First-principles data

CaZrO3 (calcium zirconium oxide) (R-3, No. 148); r2SCAN meta-GGA; mean atomic volume: 13.7 Å^3/atom [observed: CaZrO3 (Pm-3m): volume = 12.99 Å³/atom (diffraction)]
Ti7Zr5O24 (Pc, No. 7); r2SCAN meta-GGA; B_0: 177 GPa
Pt7Y16Ge8 (Pm, No. 6); DFT (PBEsol); ΔH_f: -1.05 eV per atom
MoW3S8 (P-6m2, No. 187); r2SCAN+rVV10; ΔH_f: -0.94 eV per atom
Be12GeSi8B3C9N3 (P31m, No. 157), H_i center; a hydrogen-like model (on r2SCAN's band mass) (remark: a hydrogen-like estimate); acceptor level position above E_v: 0.03 eV; depth ΔE of the deepest defect level from the closer of E_c and E_v: 0.03 eV
AlCuRb2As2 (Ibam, No. 72); r2SCAN+rVV10; shear modulus of elasticity: 17 GPa; tensile modulus: 42 GPa
Bi3SbSe6 (Pmc21, No. 26); r2SCAN+rVV10; mean atomic volume: 28.4 Å^3/atom
PbRh4FeMn2 (Pmmn, No. 59); r2SCAN meta-GGA; shear modulus of elasticity: 82 GPa; tensile modulus: 215 GPa
Ti4Li2O9 (P-3c1, No. 165), face: (0 0 1); r2SCAN meta-GGA; area-weighted mean surface energy from the Wulff construction: 0.62 J/m²; Wulff area ratio A_{hkl}/A_total for the dominant form: 60 %; equilibrium morphology flatness: 3.42; elongation of the Wulff polyhedron: 1; sphericity of the Wulff shape: 0.73; energy of formation for a particle 5 nanometres in size: -3.048 eV per atom
AgYGe2Se4 (Fmm2, No. 42); r2SCAN meta-GGA; electron effective mass in the lightest direction: 0.09 m_e; heaviest principal electron mass: 0.41 m_e; energy separation to the next conduction band at the CBM: 0.39 eV; closest approach in energy of the next band to the lowest conduction band in the vicinity of the CBM: 0.15 eV; magnitude of the exchange splitting of the conduction band edge: 0.00 eV; hole effective mass in the lightest direction: 0.34 m_e
Zr2CN (I41/amd, No. 141); r2SCAN meta-GGA; shear modulus of elasticity: 184 GPa; tensile modulus: 442 GPa
Ag2Ga2TeS3 (C2); r2SCAN meta-GGA; density: 5.10 g cm⁻³; E_hull (compound itself excluded from the hull): 25 meV atom⁻¹; E_coh per atom: 3.35 eV per atom